DFT results

Within DFT-LDA, Nb3WCrSiB2 (Fmm2) is found to have a density of 9.37 g/cm³, an energy above competing phases of 21 meV/atom and a states at Fermi level of 0.40 per eV per atom. TlInS2 (C2/c) was studied in r2SCAN+rVV10, where its volume equals 27.0 Å³/atom. In experiments on TlInS2 (P63/mmc), the volume is 23.43 Å³/atom (diffraction). Na3TeF (Pm-3m) was studied in r2SCAN+rVV10, where its shear modulus equals 25 GPa and its Young's modulus equals 60 GPa. LiTiWSbO8 (P-42_1m) was studied in r2SCAN meta-GGA, where its shear modulus equals 78 GPa and its Young's modulus equals 196 GPa. Within r2SCAN+rVV10, PbHfGe4O12 (C2/m) is found to have a density of 7.65 g/cm³, an energy above competing phases of 21 meV/atom and a cohesive energy of 5.42 eV/atom. Within the RPA on formation and cohesion (on r2SCAN's orbitals), C14 ScFe2 is found to have a formation energy by the RPA of -0.19 eV per atom and a cohesive energy by the RPA of 4.32 eV per atom. Within r2SCAN meta-GGA, Ta3Ag2Au2 (I4/mmm) is found to have a formation energy of -0.07 eV/atom. Within HSE06 hybrid DFT, BeAl2O4 (Pnma) is found to have a strength of the strongest infrared line in HSE06 of 701 km/mol per formula unit, a strength per volume of all the infrared lines in HSE06 of 100.19 km/mol per Å³, a share of the strongest infrared line in the strength of all, in HSE06 of 12 % and a highest vibration at Γ, without the longitudinal shift, in HSE06 of 975 cm⁻¹.